DFT results

Within SCAN, Be2Mg2STe3 [P-4m2] is found to have an average volume per atom of 25.1 Å^3/atom.
Sr3CaSn2O8 [#6] was studied in r²SCAN, where its average volume per atom equals 14.4 Å^3/atom.
Within DFT-LDA, AlB2-type MgB2 [P6/mmm] is found to have an average volume per atom of 9.2 Å^3/atom. Measurements on MgB2 (P6/mmm) find a volume of 9.68 Å³/atom (diffraction).
D019 Fe3Sn [P63/mmc] (-0.5% uniaxial strain along [1-100]) was studied in HSE, where its average volume per atom equals 14.8 Å^3/atom. In the lab, unstrained Fe3Sn (P63/mmc) shows a volume of 13.98 Å³/atom (diffraction).
10H-SiC [#156] (at 12 GPa) was studied in PET-MAD-S 1.6 (machine-learned potential), where its average volume per atom equals 9.8 Å^3/atom. Experiment gives SiC (P3m1) at ambient pressure a volume of 10.34 Å³/atom (diffraction).
Within GGA-PBEsol, SrPdF6 [Fm-3m] is found to have an average volume per atom of 19.7 Å^3/atom.
Within HSE, Ba2ScO4 [#139] is found to have an average volume per atom of 16.4 Å^3/atom.
Within PET-OMat-S (machine-learned potential), BaPt2B2C [I4/mmm] is found to have an average volume per atom of 14.4 Å^3/atom.
Zn2Hg4STe5 [#156] was studied in r2SCAN+rVV10+SOC, where its average volume per atom equals 30.6 Å^3/atom.
spinel GeSi2N4 (at 5 GPa) was studied in mBEEF, where its average volume per atom equals 8.5 Å^3/atom.
Within HSE, Lu3Zn2Ga [#123] is found to have an average volume per atom of 21.5 Å^3/atom.
PtGe2 [#58] was studied in vdW-DF3-opt2, where its average volume per atom equals 17.8 Å^3/atom. In the lab, PtGe2 (Pnnm) shows a volume of 17.39 Å³/atom (diffraction).
Hf2V3NbN6 [#187] was studied in PET-OMAD-S (machine-learned potential), where its average volume per atom equals 9.7 Å^3/atom.
Au2MgSiSe2Te2 [#5] was studied in GGA-PBEsol, where its average volume per atom equals 26.2 Å^3/atom.
Rb2TaCl6 [Fm-3m] was studied in DFT-LDA, where its average volume per atom equals 24.8 Å^3/atom.
CdP2O6 [#162] was studied in GGA-PBEsol, where its average volume per atom equals 9.7 Å^3/atom. In experiments on CdP2O6 (C2/c), the volume is 13.41 Å³/atom (296 K, diffraction).
ZrZnGa2 [#123] was studied in BEEF-vdW, where its average volume per atom equals 17.1 Å^3/atom.
Zn4Sn3GeN8 [#1] (at 15 GPa) was studied in HSE, where its average volume per atom equals 11.9 Å^3/atom.
Within HISS, SnGe3Se2Te2 [Cm] (remark: doubtful: it relaxed to a cell whose proportions differ from the given one's by over 8%) is found to have an average volume per atom of 27.0 Å^3/atom.
K2MgGeO4 [#82] was studied in r2SCAN+D3(BJ)-ATM, where its average volume per atom equals 15.2 Å^3/atom.
Within LCBOP (force field), diamond (C) (uniaxial [111] strain of -2.4%) is found to have an average volume per atom of 5.5 Å^3/atom. When unstrained C (Fd-3m) is measured, the volume is 5.67 Å³/atom (303 K, diffraction).
Within GGA-PBEsol, GdTlS2 [R-3m] is found to have an average volume per atom of 25.6 Å^3/atom.
AgAlSTe [I212121] was studied in DFT-LDA, where its average volume per atom equals 24.3 Å^3/atom.
Within GGA-PBEsol, Na2YBiTeSe3 [#6] is found to have an average volume per atom of 27.2 Å^3/atom.
La2Ni2SiAs [P-6m2] was studied in GGA-PBEsol, where its average volume per atom equals 19.9 Å^3/atom.
K2Tl3InBr6 [#5] was studied in r2SCAN+SOC, where its average volume per atom equals 36.6 Å^3/atom.
FeGa2Se4 [#121] was studied in HSE, where its average volume per atom equals 24.7 Å^3/atom.
Ag2SnGeBr6 [R3] was studied in r²SCAN, where its average volume per atom equals 32.4 Å^3/atom.
Within r²SCAN, Ge2SeTe [#122] is found to have an average volume per atom of 30.3 Å^3/atom.
TaWIr6 [#187] was studied in r2SCAN+D3(BJ), where its average volume per atom equals 14.5 Å^3/atom.
Zr2Ta2AgAu [P4mm] was studied in GGA-PBEsol, where its average volume per atom equals 18.6 Å^3/atom.
Au8SnSi [#111] was studied in r²SCAN, where its average volume per atom equals 19.7 Å^3/atom.